First-principles data

When HfSiC₂ (#115) is calculated with PBEsol, the mean atomic volume is 12.9 Å^3/atom.

When the Ru-Pt compound Ru₂Pt (#164) is calculated with PBEsol, the K_0 is 315 GPa.

We ran PBEsol on Sc4Bi3Sb (Pm-3m) and found that its VRH shear modulus G is 33.18 GPa, its E_VRH is 85.18 GPa, its highest zone-center phonon frequency of the computed cell is 202.2 cm^-1, its mixing energy relative to ScSb and ScBi in the Fm3̄m structure is 3.900 meV per atom, its Poisson's ratio (Voigt–Reuss–Hill average) is 0.283 and its aggregate compressional wave velocity V_P is 3.834 km/s.

We ran PBE on TiWCN (#123) and found that its theoretical bandgap energy is 0.00 eV.

We ran r2SCAN on the Ni-Ag-Ir compound NiAgIr₂ (#123) and found that its lowest q = 0 optical phonon frequency ν_opt (minus sign if imaginary) is 101.9 cm^-1.

We ran PBEsol on cassiterite (SnO₂) (-2.4% equibiaxial strain in (001), other strain components zero) and found that its electron effective mass m* is 0.20 m₀. Experimentally, unstrained SnO2 (P42/mnm) has an electron mass of 0.3 m_e (density-of-states).

We ran PBEsol on the niobium vanadium boride Nb₂VB₆ (#166) and found that its aggregate compressional wave velocity V_P is 9.650 km/s, its aggregate shear-wave velocity V_S is 5.903 km/s and its Debye temperature from elastic constants is 943.8 K.

When Hf2TiSi3 (P-3m1) is calculated with PBEsol, the ħω_p (directional average) is 2.543 eV, the ħω_p,ab is 2.341 eV, the c-axis Drude plasma frequency is 2.904 eV, the ρ × λ (directional average) is 41.30 10⁻¹⁶ Ω m², the resistivity–mean free path product in the basal plane is 47.16 10⁻¹⁶ Ω m² and the ρ × λ parallel to the c axis is 33.08 10⁻¹⁶ Ω m².

We ran PBE0 on zinc-blende GaSb (+0.75% uniaxial deformation along [111]) and found that its theoretical direct band gap is 1.491 eV. In experiments on unstrained GaSb (zinc blende, F-43m), the band gap is 0.81 eV (0 K, temperature-dependent photoluminescence).

When CdZnS2 (P-4m2) (at 0.5 GPa) is calculated with PBEsol+D3(BJ)+SOC, the theoretical bandgap energy is 1.36 eV.

We ran vdW-DF2 on the zinc cadmium selenide ZnCdSe₂ (#115) and found that its mean atomic volume is 28.9 Å^3/atom.

When the barium mercury oxide BaHgO₂ (#166) is calculated with vdW-DF-C09, the mean atomic volume is 22.7 Å^3/atom. In the lab, BaHgO2 (P6322) shows a volume of 20.59 Å³/atom (diffraction).